- N4 Ru3 Zr1 (space group C2/m): LDA atomic volume 10 Å^3/atom
- Al1 Ga1 In2 O6 (space group P-6m2), -0.5% (0001) biaxial strain: GGA-PBEsol atomic volume 11 Å^3/atom
- O6 Ti1 Zr2 (space group Immm), external pressure of 1.5 GPa: rigid-ion Morse (force field) atomic volume 11 Å^3/atom
- SnSiO4 (space group Cmmm): PET-OMat-S+D3(BJ) (machine-learned potential) atomic volume 10 Å^3/atom
- Ge1 O6 Si2 (space group C2), uniaxial strain ε = +2.4% along [100]: PET-OMat-S (machine-learned potential) atomic volume 14 Å^3/atom
- S8 Sn3 W1 (space group R-3m), -0.8% (0001) biaxial strain: GGA-PBE atomic volume 24 Å^3/atom
- Ge1 O8 Si1 Sn2 (space group Pmmm): SevenNet-l3i5 (machine-learned potential) atomic volume 11 Å^3/atom
- Ga1 O3 Sc1 (space group R3): PET-MAD-S 1.6 (machine-learned potential) atomic volume 11 Å^3/atom
- O2 Sr1 (space group I4/mmm): r²SCAN atomic volume 14 Å^3/atom [lab value: volume 13.76 Å³/atom (diffraction)]
- F9 Fe2 K3 (space group P-62c): PBE+U atomic volume 16 Å^3/atom
- 4H-ZnS, initial structure: P63mc: MACE-MPA-0 (machine-learned potential) atomic volume 20 Å^3/atom [lab value: volume 19.81 Å³/atom (4-layer polytype, diffraction)]
- bct In, external pressure of 4 GPa: WC (remark: doubtful: it relaxed to a cell whose proportions differ from the given one's by over 8%) atomic volume 24 Å^3/atom [lab value: In (I4/mmm) at ambient pressure: volume 25.49 Å³/atom (diffraction)]
- Ga2 In1 N6 Sc3 (space group C2): PET-MAD-S 1.6 (machine-learned potential) atomic volume 11 Å^3/atom
- 24R-SiC (space group R3m), -2.4% (0001) biaxial strain: GGA-PBE atomic volume 10 Å^3/atom [lab value: unstrained SiC (24-layer polytype, R3m): volume 10.37 Å³/atom (diffraction)]
- C2 Hf1 Si1 (space group R3m), external pressure of 6 GPa: GGA-PBE atomic volume 13 Å^3/atom
- Mn2PCl (space group Cm): GGA-PBE atomic volume 19 Å^3/atom
- LaBiLu2O6 (space group P-3m1): GGA-PBE atomic volume 16 Å^3/atom
- GeSiO4 (space group I41md), +1% uniaxial strain along [110]: GGA-PBEsol atomic volume 9 Å^3/atom
- Cd1 F4 Sr1 (space group P4/mmm): PET-MAD-S 1.6 (machine-learned potential) atomic volume 15 Å^3/atom
- B5NP2As2 (space group R3m): PET-MAD-S 1.6 (machine-learned potential) atomic volume 11 Å^3/atom
- Cl3 I3 Rb2 Te1 (space group R3m): PET-OMat-S (machine-learned potential) atomic volume 42 Å^3/atom
- MgSiO3 (space group Pbcn), +2.4% biaxial strain in the (001) plane: rigid-ion Morse (force field) atomic volume 11 Å^3/atom [lab value: unstrained MgSiO3 (Pbcn): volume 11.19 Å³/atom (diffraction)]
- Pb1 Se6 Sn2 Sr1 (space group Imm2): AM05 atomic volume 29 Å^3/atom
- Ge1 Si1 Ti1 Zr1 (space group Pmm2): GGA-PBE atomic volume 17 Å^3/atom
- Ga1 Li2 Rh1 (space group F-43m), +3% (001) biaxial strain: PET-OMat-S (machine-learned potential) atomic volume 14 Å^3/atom [lab value: unstrained Ga1 Li2 Rh1 (F-43m): volume 13.72 Å³/atom (diffraction)]
- orthorhombic ZnSiN2 (space group Pna2_1): PET-OMat-S (machine-learned potential) atomic volume 11 Å^3/atom
- Co6 Ta1 Ti1 (space group P4/mmm), uniaxial strain ε = +1.5% along [100]: EAM (force field) atomic volume 13 Å^3/atom
- Na2 Nb1 O6 Ta1 (space group R3), -1% (0001) biaxial strain: GGA-PBE atomic volume 12 Å^3/atom
- Mo2 O12 Te1 W1 (space group I4mm), +1% (001) biaxial strain: GGA-PBE atomic volume 14 Å^3/atom
- cuprite (Cu2O): GGA-PBEsol atomic volume 13 Å^3/atom [lab value: volume 12.97 Å³/atom (diffraction)]
- Ba1 O6 Sr1 Ti1 Zr1 (space group Pmmm): r²SCAN atomic volume 13 Å^3/atom
- C1 N1 Nb1 Ta1 (space group P4/mmm), -1.2% (100) biaxial strain: r²SCAN atomic volume 11 Å^3/atom